Benchmark for C6H7AuN4 (P-1)

Volume
- measured: 12.07 Å³/atom (295 K, diffraction)
- calculated, r²SCAN+rVV10: 10.96 Å³/atom